DFT results

At the r2SCAN meta-GGA level, orthorhombic Sb₂Si₂O₇ (Fdd2) shows a bulk modulus B of 26 GPa.
According to r2SCAN+rVV10, TaBSe3 (P3m1) has a bulk modulus B of 60 GPa.
According to r2SCAN+rVV10, orthorhombic CdHg₂SeS₂ (Cmc2₁) has a bulk modulus B of 59 GPa.
According to r2SCAN meta-GGA, cubic Cu₂CaKH₆ (Fm3̄m) has a bulk modulus B of 73 GPa.
According to r2SCAN+rVV10, monoclinic BaCs₂GeCl₆ (P2₁/c) has a bulk modulus B of 24 GPa.
According to r2SCAN+rVV10, monoclinic zirconium trisulfide (P2₁/m) has a bulk modulus B of 43 GPa.
At the r2SCAN meta-GGA level, tetragonal CrGeTaN₄ (P4₁22) shows a bulk modulus B of 249 GPa.
At the r2SCAN meta-GGA level, rhombohedral thallous iodate (R3m) shows a bulk modulus B of 28 GPa.
According to r2SCAN meta-GGA, orthorhombic Tc₂ScSiC (Cmcm) has a bulk modulus B of 191 GPa.
According to r2SCAN meta-GGA, monoclinic CuNi₂Ba₂ (Cm) has a bulk modulus B of 29 GPa.
At the r2SCAN meta-GGA level, orthorhombic BeTi₃B₅ (Imma) shows a bulk modulus B of 227 GPa.
According to r2SCAN meta-GGA, tetragonal RuSb₂O₆ (P4₂/mnm) has a bulk modulus B of 190 GPa.
According to r2SCAN meta-GGA, tetragonal TaAu₂CuTe₄ (P4̄2m) has a bulk modulus B of 31 GPa.
At the r2SCAN meta-GGA level, orthorhombic AlGaHgGeAs₄ (P222) shows a bulk modulus B of 66 GPa.
At the r2SCAN+rVV10 level, monoclinic Hg₃Mg₃Rb₄Te₈ (C2) shows a bulk modulus B of 20 GPa.
According to r2SCAN+U, monoclinic CrCaP₂O₇ (Cc) has a bulk modulus B of 98 GPa.
At the r2SCAN+rVV10 level, trigonal Mg₃SbAs (P3m1) shows a bulk modulus B of 52 GPa.
According to r2SCAN meta-GGA, cubic TiPbBa₂O₆ (Fm3̄m) has a bulk modulus B of 151 GPa.
According to r2SCAN+U, trigonal VCa₂O₃ (P3̄m1) has a bulk modulus B of 137 GPa.
In experiments on LaC2 (tetragonal CaC2-type, I4/mmm), the bulk modulus is 76.3 GPa (300 K, synchrotron powder XRD in diamond anvil cell). According to r2SCAN meta-GGA, orthorhombic lanthanum dicarbide (Immm) has a bulk modulus B of 97 GPa.
At the r2SCAN+rVV10 level, orthorhombic ScDySe₃ (Pnma) shows a bulk modulus B of 70 GPa.
According to r2SCAN+U, rhombohedral VZnCuO₄ (R3) has a bulk modulus B of 106 GPa.
According to r2SCAN meta-GGA, ScHf4Tc3O (P4/mmm) has a bulk modulus B of 175 GPa.
At the r2SCAN meta-GGA level, monoclinic TaScCa₂O₆ (P2₁/m) shows a bulk modulus B of 166 GPa.